Benchmark for Na7Fe3O8 (P-1)

Volume: calculated: r2SCAN+U 13.45 Å³/atom | measured: 13.67 Å³/atom (diffraction)